First-principles data

Compound; Symmetry; Case; experiment; Theory; Remark; Result
FeV2O4; Fd-3m; -; saturation moment per atom = 0.151 μB (spinel, 4 K); r2SCAN+rVV10; in its own antiferromagnetic order; net magnetization 0.00 μB/atom
hexagonal palladium silicide; -; -; a = 6.493 Å (Fe2P type); MS2; -; "lattice parameter along the a axis 6.463 Å; length of lattice vector c 3.455 Å"
B6O; R-3m; -; -; r2SCAN; -; crystal cohesive energy 6.43 eV atom⁻¹
zinc blende aluminium phosphide; F4̄3m, cubic; on the r2SCAN structure; electronic permittivity = 7.5 (zinc-blende); r2SCAN with independent particles and HSE06's gap; -; ε_inf 7.36
MoPt; Pmma, orthorhombic; -; -; PET-MAD (a learned potential that was trained on r2SCAN), at its own relaxed structure and not DFT's; -; atomic volume 15.1 Å³/atom
YbPO₄ (ytterbium orthophosphate); I4₁/amd, tetragonal; -; formation enthalpy = -1937 kJ/mol (powder, 298 K, oxide-melt drop solution calorimetry); PBE; -; ΔHf -2.70 eV atom⁻¹
helvite (Be₃Mn₄Si₃O₁₂S); -; -; volume = 12.14 Å³/atom (diffraction); revPBE; -; atomic volume 12.8 Å³/atom
rock-salt BaO; Fm-3m; -; shear modulus = 36.7 GPa, Poisson's ratio = 0.282 (rock salt, 280 K, adiabatic, Hill average of single-crystal constants, ultrasonic pulse), C11 = 126.1 GPa (experimental value quoted from Madelung's handbook), C12 = 50 GPa (experimental value quoted from Madelung's handbook); B3LYP; -; "isotropic shear modulus 36.8 GPa; aggregate Young's modulus 94.0 GPa; ν (polycrystalline) 0.278; elastic stiffness c11 116 GPa; elastic stiffness c12 48.0 GPa; elastic stiffness c13 48.0 GPa"